{"formula": "AuZn2Al6", "sg": "P-62m", "xc": "OFR2", "V/N [A^3/atom]": 16.3}
{"formula": "Pb3Sn2SeTe4", "sg": "I4mm", "xc": "r2SCAN meta-GGA", "lattice parameter along the a axis [Å]": 4.533, "c-axis length [Å]": 32.17, "density ρ [g cm⁻³]": 7.278, "mean nearest-neighbour (NN) spacing [Å]": 3.065}
{"formula": "Y2Sc2InN5", "sg": "Immm", "xc": "optB86b-vdW", "remark": "doubtful: it includes the strain energy of another functional's geometry", "E_f [eV atom⁻¹]": -1.57}
{"formula": "Ti4RuPd", "sg": "P4/mmm", "case": "biaxially strained by -3% in the (001) plane", "xc": "r2SCAN meta-GGA", "lattice parameter along the a axis [Å]": 2.986, "c-axis length [Å]": 10.20, "density ρ [g cm⁻³]": 7.281, "mean nearest-neighbour (NN) spacing [Å]": 2.677, "shortest center-to-vertex distance in the Ru coordination polyhedron [Å]": 2.622, "d_max from Ru to its first coordination shell [Å]": 2.622}
{"formula": "Rb2KIrO6", "sg": "Fm-3m", "xc": "SCAN0", "computed lowest direct bandgap [eV]": 2.157, "median photon energy hν for optical transitions [eV]": 3.732}
{"formula": "Au2CdSiSe2Te2", "sg": "C2", "xc": "DFT (PBEsol)", "density ρ [g cm⁻³]": 7.553, "mean nearest-neighbour (NN) spacing [Å]": 2.492, "lattice parameter along the a axis [Å]": 12.55, "lattice constant b [Å]": 6.000, "c-axis length [Å]": 6.254, "∠(a, c) of the conventional cell [deg]": 117.8}
{"formula": "TaNi2", "sg": "Fd-3m", "xc": "PET-OMat-S (machine-learned potential)", "remark": "without LO-TO splitting", "top zone-centre optical mode [1/cm]": 392}
{"formula": "BaSrSbI", "sg": "R3m", "xc": "DFT (PBEsol)", "harmonic mean of the directional hole effective masses [m_0]": 0.561}
{"formula": "CaPd5", "sg": "P6/mmm", "xc": "DFT-LDA", "DOS within ~0.2 eV of E_F [states/eV per atom]": 0.827}
{"formula": "Cd2PbZnSTe3", "sg": "Amm2", "xc": "r2SCAN meta-GGA", "density ρ [g cm⁻³]": 6.236, "mean nearest-neighbour (NN) spacing [Å]": 2.722, "lattice parameter along the a axis [Å]": 4.373, "lattice constant b [Å]": 10.45, "c-axis length [Å]": 10.63, "mean Pb-site bond distance (CN = 4) [Å]": 3.039}
{"formula": "rock-salt lead(II) selenide", "sg": "Fm-3m", "xc": "DFT-LDA", "V/N [A^3/atom]": 27.5, "measured": "volume = 28.45 Å³/atom (120 K, diffraction)"}
{"formula": "BaAu2P4", "sg": "Fddd", "case": "+1% biaxial strain in the (010) plane", "xc": "HSE06 hybrid DFT", "remark": "without LO-TO splitting", "top zone-centre optical mode [1/cm]": 470}
{"formula": "In7P4Sb3", "sg": "R3m", "xc": "rev-vdW-DF2", "computed bandgap energy [eV]": 0.00}
{"formula": "CsNaMg2As2", "sg": "P4mm", "xc": "HSE06 hybrid DFT", "computed lowest direct bandgap [eV]": 1.478}
{"formula": "Ga3NSb2", "sg": "I-4m2", "case": "lattice parameters set to In3NSb2 values", "xc": "r2SCAN meta-GGA", "computed bandgap energy [eV]": 0.00}
{"formula": "TaTi2SiC4", "sg": "P3m1", "case": "-1.6% uniaxial deformation along [0001]", "xc": "DFT (PBEsol)", "V/N [A^3/atom]": 12.4}